Calculated properties

Task: estimate the r²SCAN result for SrPbLa₄O₈ (Amm2, #38).
Answer: electron effective mass 1.50 m_e

Q: What does RPBE give for a (001) film of CoAl (about 12 Å thick (on the ordered crystal's own axes), with Ag for the outermost Al)?
A: The work function is 4.06 eV.

Q: What does r²SCAN give for the (010) MoPt2-type VPt₂ surface (Immm, #71) (3.8-Å-thick slab)?
A: The work function is 5.56 eV.

Task: estimate the PBE result for a two-dimensional crystal of FeCl₂ (R3̄m, #166) (1 layer thick).
Answer: work function 5.11 eV

Q: What does PBE+D3(BJ) give for SnPtS₄ (P2/m, #10) (remark: without LO-TO splitting)?
A: The highest zone-center phonon is 333 cm-1.

Task: estimate the PBE0@PBE result for the (100) GaAlWO₆ surface (P4̄2₁m, #113) (4.6-Å-thick slab).
Answer: theoretical band gap 5.11 eV

Q: What does HSE06@PBE give for a two-dimensional crystal of CdCl₂ (R3̄m, #166) (1 layer thick)?
A: The theoretical band gap is 5.31 eV.
Experiment gives bulk CdCl2 (R-3m) a band gap of 6.4 eV (single crystal, near-normal-incidence reflectance).

Task: estimate the BLYP result for the (010) Ti₂HfCN₂ surface (Imm2, #44) (4.3-Å-thick slab) (remark: doubtful: it includes the strain energy of another functional's geometry).
Answer: surface energy 1.14 J/m2

Q: What does PBE give for Cs₂ScInF₆ (Fm3̄m, #225)?
A: The bulk modulus is 31 GPa.

Task: estimate the LDA result for the (110) B2 MgAg surface (Pm3̄m, #221) (7.0-Å-thick slab).
Answer: density of states within about 0.2 eV of the Fermi level 0.462 states/eV per atom

Q: What does LDA give for B₂PN (P4̄m2, #115)?
A: The formation energy is -0.49 eV/atom.

Q: What does PBEsol give for TaWN2 (Pmn21)?
A: The formation energy is -0.57 eV/atom.

Task: estimate the revTPSS result for the (110) surface of diamond cubic Si (Fd-3m) (3.8 Å film, hydrogen-capped).
Answer: ionization potential 5.19 eV

Q: What does PBE give for a neutral Al vacancy (site 2 of 2) in Al4C3 (C2/m) (under +1.2% of biaxial strain in the (11-20) plane, 28-atom cell) (remark: doubtful)?
A: The net spin moment of the cell is 0.232 μB and the largest spin moment on one atom is 0.056 μB.

Task: estimate the PBEsol result for the (112̄0) TiW₂CN₂ surface (P6̄m2, #187) (5.7-Å-thick slab).
Answer: work function 4.38 eV

Q: What does GLLB-SC give for the (100) Ta₂O₅ surface (Pmmn, #59) (5.8-Å-thick slab)?
A: The theoretical smallest direct gap is 4.939 eV.
As measured, bulk Ta2O5 (Amm2) has a band gap of 4.0 eV (powder, diffuse reflectance).

Task: estimate the LDA result for the (100) surface of Ir3Ni2 (C2/m) (3.8 Å film) (remark: doubtful: it includes the strain energy of another functional's geometry).
Answer: surface energy 3.60 J/m2

Task: estimate the PBE result for FeB-type TiSi.
Answer: lattice constant a 6.536 Å, lattice constant b 3.652 Å, lattice constant c 5.010 Å, density 4.219 g/cm³, mean distance to the nearest neighbour 2.489 Å and shortest distance between two atoms 2.410 Å
Experimentally, it has a = 6.55, b = 3.64, c = 4.99 Å (published cell of synthetic TiSi, on the paper's own axes) and a density of 4.21 g/cm³ (X-ray).

Task: estimate the PBEsol result for the (010) TiSiN₂O surface (Cc, #9) (8.7-Å-thick slab).
Answer: ionization potential 5.17 eV

Task: estimate the PBEsol result for the (010) surface of HfTa3 (Cmmm) (7.1 Å film).
Answer: density of states within about 0.2 eV of the Fermi level 1.577 states/eV per atom

Task: estimate the PET-OMat-S (machine-learned potential) result for neutral V_In (site 2 of 2) in In₂AlSb₃ (P3m1, #156) (24-site supercell, all Δμ = 0 relative to the elemental phases).
Answer: formation energy 2.20 eV

Q: What does PBE give for the (110) surface of Fe2CuNi (P4/mmm) (5.4 Å film)?
A: The surface energy is 2.05 J/m2.

Task: estimate the PBEsol result for the (110) surface of MnAu4 (I4/m) (13.7 Å film).
Answer: surface energy 1.44 J/m2

Q: What does r²SCAN give for Zr4C3N (Pm-3m)?
A: The shear modulus (Hill average) is 184.5 GPa, the Young's modulus (Hill average) is 440.8 GPa and the energy of mixing from ZrN and ZrC in the Fm-3m structure is -45.90 meV/atom.

Task: estimate the r2SCAN+D3(BJ) result for a two-dimensional crystal of Mo₂S₃Se (P2₁/m, #11) (number of layers: 2).
Answer: hole mass (harmonic mean over directions) 0.954 m_e

Q: What does PBEsol give for Pt_Ni (site 2 of 2) in CoNi₃Si₈ (Pmmm, #47) (site fraction 1/6)?
A: The density of states within about 0.4 eV of the Fermi level is 0.189 states/eV per atom.

Task: estimate the PBEsol result for HfTiSi₄ (F222, #22).
Answer: density of states within about 0.4 eV of the Fermi level 0.338 states/eV per atom

Task: estimate the PBEsol result for Hf₃ScN₄ (Pm3̄m, #221).
Answer: highest zone-centre vibration of the computed cell 515.4 cm⁻¹ and energy of mixing from HfN and ScN in the Fm-3m structure -55.57 meV/atom

Task: estimate the PBE result for Sn_Ti in TiN (site fraction 1/16).
Answer: density of states within about 0.4 eV of the Fermi level 0.390 states/eV per atom

Q: What does PET-OMAD-S (machine-learned potential) give for AlB2-type HfB2 (P6/mmm)?
A: The volume is 9.8 Å³/atom.
Experimentally, it has a volume of 9.90 Å³/atom (diffraction).

Task: estimate the PW91 result for GaAlAs₂ (Pmn2₁, #31) (remark: doubtful: it includes the strain energy of another functional's geometry).
Answer: formation energy -0.43 eV/atom

Q: What does PBEsol give for the (100) surface of TiO2(B) (C2/m) (11.8 Å film)?
A: The electron affinity is 4.76 eV.
As measured, TiO2 (phase not stated) has an electron affinity of 4.1 eV.